Simulation summary

DFT-LDA gives In2Ga2Sb3As [P3m1, #156] a formation energy of -0.09 eV/atom.

PET-OMat-S (machine-learned potential) predicts that Y2CoGa3 [Cm] has a formation energy of -0.57 eV/atom.

hybrid DFT (HSE06) predicts that BeCdGe2As4 [I-4, #82] has a lattice constant a of 5.659 Å, a lattice constant c of 11.20 Å, a density of 5.243 g/cm³, a mean distance to the nearest neighbour of 2.372 Å, a shortest distance from Ge to its first shell of neighbours of 2.432 Å and a longest distance from Ge to its first shell of neighbours of 2.466 Å.

r2SCAN-L gives the Sc-Ag-Al compound ScAg2Al3 [P6/mmm, #191] a volume of 17.9 Å³/atom.

hybrid DFT (HSE06) predicts that PoO2 [Fm-3m] (+2% biaxial strain in the (001) plane) has a calculated band gap of 2.34 eV.

PET-OMAD-S (machine-learned potential) predicts that K2YBiS4 [P2/m] has a volume of 25.8 Å³/atom.

DFT (PBEsol) gives RbO [Immm] a hole mass (harmonic mean over directions) of 2.466 m_e, a shear modulus (Hill average) of 11.07 GPa, a Young's modulus (Hill average) of 29.48 GPa, a Poisson's ratio (Hill average) of 0.332 and a longitudinal speed of sound in a polycrystal of 3.364 km/s.

LDA (VWN) predicts that CsAcS2 (cesium actinium sulfide) [P63/mmc, #194] has an electron effective mass of 0.58 m_e.

DFT-LDA gives K2TlTaSe4 (potassium thallium tantalum selenide) [I-42m, #121] (-2.4% biaxial strain in the (001) plane) a calculated smallest direct gap of 1.915 eV.

DFT-LDA gives HfSiS4 [I41/amd, #141] an electron effective mass of 0.34 m_e.

DFT-LDA gives the Ag-Ga compound Ag3Ga [P-6m2, #187] a volume of 15.9 Å³/atom.

DFT (r2SCAN) predicts that In6GaP3As4 [R3m, #160] (remark: without LO-TO splitting) has a highest zone-center phonon of 352 cm-1.

LDA (VWN) predicts that the Hf-Zr-Au compound HfZr4Au [P4/mmm, #123] has a density of states within about 0.2 eV of the Fermi level of 1.136 states/eV per atom.

hybrid DFT (HSE06) predicts that Li4RaSb2 [R-3m] (+0.5% biaxial strain in the (0001) plane) (remark: without LO-TO splitting) has a highest zone-center phonon of 354 cm-1.

In experiments on unstrained Ag (P63/mmc), the volume is 17.81 Å³/atom (diffraction). DFT (r2SCAN) predicts that 2H-silver (+2% biaxial strain in the (11-20) plane) has a volume of 17.7 Å³/atom.

In the lab, ZrN (Fm-3m) shows a volume of 11.99 Å³/atom (diffraction). PET-OMat-S (machine-learned potential) predicts that rock-salt zirconium nitride has a volume of 12.1 Å³/atom.

DFT (r2SCAN) gives Li3ClIBr [Cc] a highest zone-centre vibration of the computed cell of 364.1 cm⁻¹ and an energy of mixing from Li3ClI2 and Li3ClBr2 in the Imm2 structure of 3.450 meV/atom.

HSE06+D3(BJ) predicts that Sb2S [P4/nmm, #129] has a density of states within about 0.2 eV of the Fermi level of 0.332 states/eV per atom.

HISS gives CsRb2K3TeS2Se3 [P1, #1] an electron effective mass of 0.39 m_e.

DFT (r2SCAN) predicts that B11 TiAu has a density of states within about 0.2 eV of the Fermi level of 0.498 states/eV per atom, a mean Fermi velocity of 4.242 10⁵ m/s, a Drude plasma energy (mean over directions) of 4.083 eV, a Drude plasma energy (in the basal plane) of 4.521 eV, a Drude plasma energy (along c) of 3.022 eV and a resistivity times mean free path, ρλ (mean over directions) of 13.96 10⁻¹⁶ Ω m².

hybrid DFT (HSE06) predicts that the Ti-Ag-Al compound Ti2AgAl3 [Cmmm, #65] (-0.75% biaxial strain in the (010) plane) has a calculated band gap of 0.00 eV.

DFT (r2SCAN) predicts that Hf2Ge (hafnium germanide) [I4/mcm, #140] (remark: doubtful: two programs disagree under PBEsol) has an electron-phonon coupling constant λ of 0.290.

rVV10 predicts that BaO4 (barium oxide) [P2/m, #10] (on the lattice of CaO4) has a lowest optical phonon at the zone centre (negative if imaginary) of -180.1 cm⁻¹.

vdW-DF-C09 gives Cd2HgZn3Se6 (cadmium mercury zinc selenide) [P3m1, #156] a hole mass (harmonic mean over directions) of 0.176 m_e.